LuInGa2O6 (P-3m1) | SevenNet-0+D3(BJ) (machine-learned potential) | average volume per atom 12 Å³ per atom
ZnCd2WN4 (Pc), -1.5% biaxial strain in the (001) plane | DFT-PBEsol | average volume per atom 14 Å³ per atom
MgZn3Sb2S (P4/mmm) | DFT-PBE | average volume per atom 25 Å³ per atom
KLaTi2O6 (#38), at 8 GPa | DFT-PBEsol | average volume per atom 11 Å³ per atom
NaLaTi2O6 (Fm-3m), at 3 GPa | SevenNet-0 (machine-learned potential) | average volume per atom 12 Å³ per atom
A15 niobium-germanium (#223) | PET-MAD-S 1.6 (machine-learned potential) | average volume per atom 17 Å³ per atom; vs lab value: volume = 17.25 Å³/atom (diffraction)
IrPt3Si4 (Pm), -3% uniaxial strain along [001] | DFT-PBE | average volume per atom 15 Å³ per atom
MgCdZn3Te5 (#160) | MACE-MPA-0+D3(BJ) (machine-learned potential) | average volume per atom 31 Å³ per atom
YInO3 (yttrium indium oxide) (#155) | r²SCAN+D3(BJ) | average volume per atom 14 Å³ per atom; vs lab value: YInO3 (P63cm): volume = 13.86 Å³/atom (diffraction)
β-thorium diarsenide | DFT (r2SCAN) | average volume per atom 24 Å³ per atom; vs lab value: volume = 23.86 Å³/atom (diffraction)
IrNi3Si4 (Cc) | DFT (r2SCAN) | average volume per atom 13 Å³ per atom
TiP (P63/mmc) | RPBE | average volume per atom 16 Å³ per atom
HfTaC2 (#123) | DFT (r2SCAN) | average volume per atom 12 Å³ per atom
TiPtAl2 (#225) | EAM (force field) | average volume per atom 17 Å³ per atom
BaSrHf2O6 (#65) | DFT-PBEsol | average volume per atom 14 Å³ per atom
TiNbV2N4 (#156), -1.5% biaxial strain in the (0001) plane | DFT-PBE | average volume per atom 11 Å³ per atom